We ran WC on Cs2MnS2 (space group Ibam) (+1.5% uniaxial strain along [001]) and found that its maximum local spin moment is 4.292 Bohr magnetons. We ran PBE+U on FeCdMgF₆ (space group C2/c) and found that its maximum local spin moment is 3.780 Bohr magnetons. We ran r2SCAN meta-GGA on Fe₃MnZn₂O₈ (space group C2/m) and found that its maximum local spin moment is 4.120 Bohr magnetons. When Ti3VO8 (space group Cm) is calculated with HSE06 hybrid DFT, the maximum local spin moment is 0.764 Bohr magnetons. When elpasolite FeNaRb₂F₆ is calculated with BLYP, the maximum local spin moment is 4.125 Bohr magnetons. Measurements on unstrained NiPS3 (monoclinic layered honeycomb, C2/m) find an ordered moment of 1.05 μB (for Ni, quoted from earlier experiment). When NiPS₃ (space group C2/m) ((001)-plane biaxial strain: +0.5%) is calculated with DFT-LDA, the maximum local spin moment is 0.924 Bohr magnetons, the strain-induced change in total energy is 0.566 meV per atom and the average in-plane normal stress (+ tensile, − compressive) is 1.052 GPa. When FeCaSi₂O₆ (space group C2/c) (uniaxially strained by -2.25% along [001]) is calculated with r2SCAN meta-GGA, the maximum local spin moment is 3.678 Bohr magnetons, the strain-induced change in total energy is 3.074 meV per atom and the uniaxial stress σ (positive in tension) is -3.898 GPa. We ran DFT (PBE) on V₂InAgO₆ (space group P4/mmm) (remark: doubtful) and found that its maximum local spin moment is 0.303 Bohr magnetons. When Cr2SbTe (space group P-6m2) (+1.2% biaxial strain in the (0001) plane) is calculated with HSE06 hybrid DFT, the maximum local spin moment is 3.777 Bohr magnetons. When Zn₂Mn₃C (space group P4₁32) is calculated with DFT (PBE), the maximum local spin moment is 1.910 Bohr magnetons. When NiMnBa₃O₆ (space group C2/c) is calculated with PBE+U, the maximum local spin moment is 3.860 Bohr magnetons. In experiments on WNiBa2O6 (Fm-3m), the ordered moment is 2.3 μB (perovskite, for Ni, neutron diffraction). We ran MS2 on WNiBa₂O₆ (space group Fm3̄m) and found that its maximum local spin moment is 1.709 Bohr magnetons. When a freestanding sheet of VOCl (in-plane εxx = εyy = -1%) is calculated with r2SCAN+rVV10, the maximum local spin moment is 1.874 Bohr magnetons. When Mn2GaO4 (space group Fd-3m) is calculated with PBE+U, the maximum local spin moment is 4.370 Bohr magnetons. When unstrained PdMn (P4/mmm) is measured, the ordered moment is 4.4 μB (for Mn, neutron diffraction). When B2 PdMn (space group Pm3̄m) (+1.5% (001) biaxial strain, out-of-plane dimension fixed) is calculated with SCAN (remark: doubtful: the cells may differ in a second way, such as a distortion that only some of them made, so their differences needn't come from the stated change), the maximum local spin moment is 4.154 Bohr magnetons. When Mn₃WNa₂O₈ (space group C2/c) is calculated with PBE+U, the maximum local spin moment is 4.590 Bohr magnetons. When Zn₅CoO₆ (space group P3m1) is calculated with LAK, the maximum local spin moment is 2.642 Bohr magnetons. When MnCl2 (space group C2/m) (+2% uniaxial strain along [100]) is calculated with r2SCAN+rVV10, the maximum local spin moment is 4.514 Bohr magnetons. We ran PBE+U on VMnSr₂O₅ (space group Ima2) and found that its maximum local spin moment is 4.330 Bohr magnetons. We ran HSE06 hybrid DFT on MnSe (space group R3̄m) ((0001)-plane biaxial strain: +1%) and found that its maximum local spin moment is 4.466 Bohr magnetons. We ran r2SCAN meta-GGA on CsNiZn3F9 (space group P-6c2) and found that its maximum local spin moment is 1.770 Bohr magnetons. We ran AM05 on ZnMnS2 (space group Cm) and found that its maximum local spin moment is 4.089 Bohr magnetons. When FeMn₃Bi₄O₁₂ (space group R3) is calculated with r2SCAN meta-GGA, the maximum local spin moment is 4.020 Bohr magnetons. When CoMnTe₂ (space group P3̄m1) is calculated with DFT (PBE), the maximum local spin moment is 3.544 Bohr magnetons. When FeLiAsO₄ (space group Pnma) (cell parameters taken from LiFePO₄) is calculated with rev-vdW-DF2, the maximum local spin moment is 3.564 Bohr magnetons. When PbEuTe₂ (space group R3̄m) (uniaxially strained by +0.8% along [0001]) is calculated with DFT (PBE), the maximum local spin moment is 6.639 Bohr magnetons, the strain-induced change in total energy is 0.202 meV per atom and the uniaxial stress σ (positive in tension) is 0.276 GPa. When MnCdS₂ (space group Cm) is calculated with HSE06 hybrid DFT, the maximum local spin moment is 4.410 Bohr magnetons. When Ti₃NbO₈ (space group C2/m) is calculated with revPBE, the maximum local spin moment is 0.004 Bohr magnetons. Experimentally, NiK2F4 (I4/mmm) has an ordered moment of 2 μB (NiK2F4 type, for Ni). When layered perovskite NiK₂F₄ is calculated with rSCAN (remark: not the ground state), the maximum local spin moment is 1.780 Bohr magnetons. We ran DFT (PBE) on NiRu₄Hf₉ (space group P6₃/mmc) and found that its maximum local spin moment is 0.000 Bohr magnetons. We ran vdW-DF on CdCuAl4O8 (space group F-43m) and found that its maximum local spin moment is 0.584 Bohr magnetons. We ran DFT-LDA on Ga₂MnRu (space group P4/mmm) (under 6 GPa pressure) (remark: doubtful) and found that its maximum local spin moment is 1.894 Bohr magnetons.